Calculated properties

Mg4ZrSnSi2N8 [P1] / HSE06@PBE / computed band gap 3.9 eV
HfZrTa2Si4 [Pmm2] / MACE-MPA-0 (machine-learned potential) / lowest optical phonon at the zone centre (negative if imaginary) -41.03 cm⁻¹
HfZr4CN4 [R-3m], +1.5% uniaxial strain along [0001] / PET-OMAD-S (machine-learned potential) / volume 12 Å³/atom
B6N5P [R3] / GFN1-xTB (tight binding) / transverse speed of sound in a polycrystal 9.051 km/s / elastic Debye temperature 1559 K
zinc-blende BP [F-43m], +1.5% biaxial strain in the (001) plane / GFN1-xTB (tight binding) / energy relative to the unstrained cell 5.562 meV/atom / mean in-plane stress, positive in tension 4.859 GPa
lead(II) selenide, two-dimensional structure / GLLB-SC / computed smallest direct gap 2.231 eV
Cs5RbF6 [P-3m1] / SevenNet-0 (machine-learned potential) / elastic constant C44 11.66 GPa
ZnBi2SnO6 [R3, #146] / PBEsol / hole mass (harmonic mean over directions) 2.101 m_e
LiGa [Fd-3m] / PET-OMAD-S (machine-learned potential) / formation energy -0.3 eV/atom [observed: formation enthalpy = -69 kJ/mol, or -0.36 eV per atom (by direct reaction calorimetry)]
SnSi5 [P3m1, #156] / GFN1-xTB (tight binding) / lowest optical phonon at the zone centre (negative if imaginary) 51.67 cm⁻¹
cuprite (dicopper oxide) / PBE+U / volume 14 Å³/atom [observed: volume = 12.96 Å³/atom (diffraction)]
ordered Ga0.2Al0.8P [R3m, #160], +1% (0001) biaxial strain / PET-OMat-S (machine-learned potential) / volume 21 Å³/atom
SnWO5 [I4mm, #107] / LAK (remark: doubtful: it includes the strain energy of another functional's geometry) / formation energy -2.0 eV/atom
hafnium orthosilicate [Cmmm, #65], +1.2% (001) biaxial strain / PBE / lowest optical phonon at the zone centre (negative if imaginary) 162.1 cm⁻¹
ZrGe3O8 [P2/c, #13], ordering with P2/c symmetry, 25% of pairs unlike / rigid-ion Morse (force field) / volume 11 Å³/atom
strontium hydride fluoride [F-43m, #216], at the lattice parameters of BaHF / PBEsol / static dielectric constant 20
Zn2HfSnO6 [R3, #146] / LDA / computed band gap 2.6 eV
La2Co3 [Cmce, #64] / PBE / longest distance from Co to its first shell of neighbours 2.459 Å
ordered Mg0.75Zn0.25O [C2/c, #15] / PBEsol / density 4.451 g/cm³ / mean distance to the nearest neighbour 2.104 Å / lattice constant a 10.34 Å / lattice constant b 5.977 Å / lattice constant c 5.180 Å / β of the conventional cell 109.5 °
BaSrCu2O4 [Amm2, #38], +0.8% [100] uniaxial strain / PBE / density of states within about 0.2 eV of the Fermi level 0.183 states/eV per atom / energy relative to the unstrained cell 0.241 meV/atom / uniaxial stress, positive in tension 1.042 GPa
Y2ScInN4 [Cm, #8], uniaxial ε_[100] = -2.25%, ε⊥ = 0 / PBE / mean distance to the nearest neighbour 2.307 Å / shortest distance from Sc to its first shell of neighbours 2.240 Å / longest distance from Sc to its first shell of neighbours 2.354 Å
YScAlN3 [I4mm, #107] / LDA / formation energy -1.8 eV/atom
Ga6P5As [P-4m2, #115], -0.5% [100] uniaxial strain / PBEsol / hole mass (harmonic mean over directions) 0.190 m_e / energy relative to the unstrained cell 0.256 meV/atom / uniaxial stress, positive in tension -0.676 GPa
Pb3CdSeTe3 [Pmmm] / PBE / formation energy -0.4 eV/atom